Calculated properties

compound	space group	case	measured	theory	remark	result
two-atom system of uncharged Cs and Bi in free space	-	lowest state found, referenced to the free atoms	-	scalar-relativistic LDA	not checked against measurements; lacks spin-orbit coupling, which matters here	interaction energy at a separation of 1.2 Å 175.5 eV; interaction energy at a separation of 1.3 Å 120.3 eV; interaction energy at a separation of 1.4 Å 83.57 eV; interaction energy at a separation of 1.5 Å 58.40 eV; interaction energy at a separation of 1.6 Å 40.81 eV; interaction energy at a separation of 1.8 Å 19.56 eV
Ru(0001) at full monolayer H* coverage on fcc sites	-	MoO2Cl2 adsorbed, lateral cell area 1.01 nm², under 10 Pa of gas	-	transition-state theory on rev-vdW-DF2//r2SCAN+rVV10	not checked against measurements; another reaction may be faster	log10(θ) at adsorption-desorption equilibrium for the intact molecule, 250 °C, reactions ignored -9.5
Zr(NEtMe)4 adsorbed on β-Si3N4(0001) with 6.0 NH2 and 6.0 NH per nm²	-	adsorbed without dissociation, 0.67/nm²	-	ωB97M-V//r2SCAN+rVV10	not checked against measurements	binding energy to the surface (negative if bound) -1.04 eV
PdAl(210) surface	#198	outer planes as cut: Pd/Al/Al/Pd at depths of 0.0/0.1/0.2/0.3 Å	-	RPBE//rev-vdW-DF2	not checked against measurements	work function φ 4.2 eV
the reaction SiFN(CH3)2* → SiN(CH3)2* + F* on Si-terminated tetragonal MoSi2(112)	-	-	-	rev-vdW-DF2	-	r(Si···F) of the scissile bond in the transition structure 1.87 angstrom; absolute value of the transition-state imaginary frequency, frozen slab 151 cm-1; net Bader charge of the adsorbate at the transition state -0.25 e; ZPE(TS) − ZPE(reactant state) -0.05 eV
cubic diamond (C)	-	Ge substitutional	-	HSE06	-	sole stable charge state 0.00 e
isolated W atom adsorbed at the B-type ledge of Pt(111) (triangular microfacet geometry)	-	-	-	transition-state theory on r2SCAN+rVV10 with PBEsol's prefactor	this method missed its lab check on barriers; the adatom is metastable, as it's lower once it enters or rearranges the surface; the slab's magnetism may be an artefact	rate constant k(25 °C) per path for descent of the step by hopping 7.2e-08 s⁻¹; rate constant k(100 °C) per path for descent of the step by hopping 0.00068 s⁻¹; rate constant k(250 °C) per path for descent of the step by hopping 23 s⁻¹; rate constant k(400 °C) per path for descent of the step by hopping 7600 s⁻¹
V_O at the 180° (100) DW in polar o-phase HfO$_2$ (Pca2_1)	-	with the tetragonal pattern reversed and the polar layers in register, charge +1, defect at (0.25, 0.75, 0.25) of the non-polar parent's cell, 3-fold O site, one defect per 51 Å² of wall	-	LDA on r2SCAN+rVV10 geometries	not checked against measurements; the wall slides freely from some places; uncorrected for its images' field, which can attract the wall	defect–wall interaction energy, with attraction counted as positive 0.564 eV
Rh	#225	isolated 1.21 nm thick (110) slab, slab of 9 atomic layers, ordered Cl adlayer (9.8 atoms/nm²) on the top surface	-	RPBE on rescaled r2SCAN geometries	not checked against measurements; the adsorbed atoms are so close that they probably repel and overlap	adsorption energy per Cl atom relative to ½ Cl$_2$ (negative = bound, no ZPE) -1.04 eV
rock salt GaN with Zn on 16.7% of the cation sites and Zr on 16.7% of the cation sites	-	stress-free, one quasi-random Ga32Zn8Zr8N48 cell	-	HSE06 on r2SCAN+rVV10 geometries	not checked against measurements	valence band top measured from that of the wurtzite phase, using anion alignment 0.03 eV; conduction band minimum relative to that of the wurtzite phase, anion-aligned 0.14 eV
free-standing rutile (P42/mnm) TiO$_2$(110) slab with 4 cation layers	-	2×1 slab, coverage of 5 H$_2$O per 38 Å² on each face	-	one-shot HSE06 on r2SCAN+rVV10 orbitals and geometries	not checked against measurements; these methods wrongly put other TiO2 phases below rutile	total energy minus the energies of bulk rutile (P42/mnm) and isolated H$_2$O at 0 K -215.2 meV per cation
reaction Ni(acac)* → Ni* + acac* on Ni(111)	-	acac: acetylacetonate	-	harmonic transition-state theory on rev-vdW-DF2	this method missed its lab check on barriers	log10(k$_1$/s⁻¹), forward step, T = 200 °C 4.5; log10(k$_1$/s⁻¹), forward step, T = 300 °C 5.6; log10(k$_1$/s⁻¹), forward step, T = 400 °C 6.5; log10(k$_{rev}$/s⁻¹) at 300 °C, per site at unit coverages 9.9
a Si dangling bond (backed by three O) near the interface of SiO2 on Si(001) (model 2)	-	2.6 Å into the amorphous SiO2 from interface 1, total charge 0, reaction: Si• + H2 → Si-H + H	-	r2SCAN	one path at one site in one model; the products have a lower arrangement; the same calculation in HSE06 missed its lab check	relative energy of the final state (zero: separated neutral dangling bond and H$_2$ gas molecule) 0.43 eV
CH adsorbed on the Si-terminated TiSi(210) surface (b < c < a)	-	-	-	rev-vdW-DF2	this method missed its lab check	E$_f$ (vs. CH$_4$(g), H$_2$(g)) 1.19 eV
β-ZrSi	-	lattice parameters ordered b > a > c	a = 3.764, b = 9.917, c = 3.748 Å (diffraction, on the paper's own axes)	RPBE	-	cell parameter a 3.797 angstrom; lattice constant b 10.012 angstrom; unit-cell edge length c 3.790 angstrom
clean (0001) surface of cobalt	-	C atom (in C7H10Pt; bonded to 3 C and Pt) of reacted Pt(MeCp)Me3 (split into C7H10Pt (on Co) and 2 × CH3 (on Co)), θ = 1.19 nm⁻²	-	r2SCAN ΔSCF on r2SCAN+rVV10 geometries	its lab check passed, but had no case like this; other products may be lower	C 1s BE (vs. E$_F$, one-point calibration to experiment) 284.22 eV
gaseous Hf(EtCp)(NMe2)3	-	name: tris(dimethylamido)(ethylcyclopentadienyl)hafnium	-	ωB97M-V without VV10//ωB97X-D3(BJ)	not checked against measurements	average static electronic dipole polarizability 32.7 Å³
hcp Ru(0001) / L12 Al3Sc(111) junction	-	stacking from bottom to top, 13:3 coincidence cell, strain ≤ 1.3%, close-packed rows rotated by 16° from one crystal to the next	-	r2SCAN	an idealized interface	net Bader charge of the lower Ru normalized to interface area -9.6 e/nm²; Q$_{Bader}$/A of the upper Al$_3$Sc 9.6 e/nm²
O at an interstitial site in amorphous In-Ga-Zn oxide (In:Ga:Zn = 3:1:1 at. ratio)	-	at a site where it rests at charge 0 as a peroxide ion, with O bonded to Zn at 2.00 Å, In at 2.19 Å, In at 2.21 Å, and O bonded to In at 2.33 Å, In at 2.42 Å, Zn at 2.50 Å, In at 2.55 Å	-	r2SCAN	a learned potential made the glass; not checked against measurements, and a related check on crystals missed; a single hole may be bound too weakly; one site in one model	E$_c$ − ε(−/0) 0.51 eV; E$_c$ − ε(2−/−) 0.44 eV; ε(−/0) − E$_v$ 0.55 eV; ε(2−/−) − E$_v$ 0.62 eV
BF$_3$(ads) on clean Mo(110)	-	adsorbed without dissociation, 0.89/nm²	-	rev-vdW-DF2	-	shortest B-Mo bond length between adsorbate and surface 2.48 angstrom
alpha-quartz SiO$_2$	-	S–vacancy defect pair (S$_{O}$–V$_{Si}$), charge 0, atom: O with 2 Si at 1.63 to 1.78 Å, 1.7 Å from the defect	-	HSE06 ΔSCF on r2SCAN geometries	such values missed their lab check	E$_B$(O 1s) − E$_B$(O 1s, perfect crystal) -1.29 eV
clean InP(110)	-	reaction Zn(CH3)2(g) → ZnCH3* + CH3* (dissociative adsorption; ZnCH3 goes to the P atom and CH3 to the In atom) at two bonded surface atoms (bare In and bare P), 1.47 nm² cell	-	HSE06-D3(BJ)//r2SCAN+rVV10	r2SCAN+rVV10 missed its lab check on barriers	activation barrier from the adsorbed state 0.42 eV; energy of the transition state above the separated reactants -0.63 eV; activation energy of the reverse reaction 0.85 eV; overall barrier height, largest energy difference between any state and a later, higher one 0.42 eV
amorphous InGaZnO4 (cooled at 3 K/ps)	-	O atom (neighbours Ga at 1.81 Å (which has 3 O), Zn at 1.96 Å (4 O), In at 2.20 Å (5 O); 1.99 Å from the defect) at an O vacancy (charge +1; the missing O was bonded to 3 Ga; nearest metals Ga at 1.8 Å, Ga at 2.0 Å, Ga at 2.4 Å, Ga at 2.8 Å and Zn at 3.4 Å)	-	HSE06 on r2SCAN geometries	a learned potential made the glass; this form is never the stable one in HSE06	site-projected s spin magnetisation (PAW sphere) 0.004 electrons; n$_p$↑ − n$_p$↓ within the atomic PAW sphere 0.075 electrons
gaseous BiF4⁻	-	singlet, anion of: bismuth tetrafluoride	-	ωB97X-D3(BJ)	-	shortest Bi–F bond length (central atom to ligand) 2.025 angstrom; center-to-ligand d$_{max}$(Bi–F) 2.162 angstrom; smallest fluorine–bismuth–fluorine angle 89 deg; θ$_{max}$(F–Bi–F) 179 deg